Simulation summary

ZnZr2 in C2/m
functional: HSE06
calculated band gap: 0.00 eV

GeI6SbTl in P312
functional: TPSSh
calculated band gap: 2.10 eV

AlAs4Ga2In in Pmm2
functional: evGW0@r2SCAN
calculated band gap: 1.49 eV

ScPtF6 in P-1
functional: r²SCAN
calculated band gap: 0.00 eV

SiSe2F5 in C2/m
functional: rVV10
calculated band gap: 0.00 eV

Al3CuGe2La3 in P-62m
functional: HSE06
calculated band gap: 0.00 eV

GaNiRuSc in F-43m
functional: GAM
calculated band gap: 0.00 eV

CdF6Sn in P312, keeping the MgSnF6 lattice
functional: HSE06
calculated band gap: 6.15 eV

FLi2O2Rh in P-3m1
functional: HSE06
calculated band gap: 3.71 eV

Br2CdO2Sn2 in C2/m
functional: HSE06
calculated band gap: 2.77 eV

F6HgNaRb2 in Fm-3m, keeping the Rb2NaZnF6 lattice
functional: GGA-PBEsol
calculated band gap: 0.00 eV

AgAuC2N2S2 in Pmn21
functional: HSE06
calculated band gap: 2.54 eV

ZrAs2O6F2 in P-3m1, at 4 GPa
functional: GW (G0W0@HSE06)
calculated band gap: 7.06 eV

BaBiO6SbSr in Cm
functional: HSE06
calculated band gap: 3.02 eV

Ac2Cs2S3Se in Pm
functional: HSE06
calculated band gap: 3.40 eV

AsBrSe in P21/m
functional: rev-vdW-DF2
calculated band gap: 1.00 eV

Mg2SeTe in R-3m, +1% uniaxial deformation along [1-100]
functional: DD-RSH-CAM
calculated band gap: 1.17 eV

Mn3Pt in R-3m
functional: HISS
calculated band gap: 0.00 eV
expt.: Mn3Pt (cubic L1_2, Pm-3m): band gap = 0 eV (metallic, no gap)

2H-BaNiO3 in P63/mmc
functional: HISS
calculated band gap: 3.80 eV

Ga5InSe3Te3 in Cm, -2% uniaxial deformation along [010]
functional: HSE06+D3(BJ)
calculated band gap: 1.75 eV

Ge2Pb3Si in P3m1
functional: r²SCAN
calculated band gap: 0.00 eV

Ge2Ta in I4/mmm
functional: HSE06
calculated band gap: 0.00 eV
expt.: Ge2Ta (C40, P6222): band gap = 0 eV (a metal, no gap)

MoNbSi2 in Imm2
functional: AM05
calculated band gap: 0.00 eV

Cs3I4K in Cmmm
functional: HSE06
calculated band gap: 4.79 eV

Cl5SbSr4 in Immm
functional: BLYP
calculated band gap: 1.55 eV

LuInSe2 in R3m, +0.5% biaxial strain in the (0001) plane
functional: HISS
calculated band gap: 1.25 eV

AuCaSiZn2 in I4mm, -3.6% uniaxial deformation along [100]
functional: HSE06
calculated band gap: 0.00 eV

Ir3Mg in Imm2
functional: HSE12
calculated band gap: 0.00 eV

NSc2 in R-3m
functional: HSE06+D3(BJ)
calculated band gap: 0.00 eV

AlB2 in P6/mmm, -1% uniaxial strain along [0001]
functional: HSE06
calculated band gap: 0.00 eV

Br4Cs2I2MgSr in I4/mmm, keeping the Cs2CaMgI2Br4 lattice
functional: HSE06
calculated band gap: 5.03 eV

InKMo2O8 in P-3m1
functional: DD-RSH-CAM
calculated band gap: 8.20 eV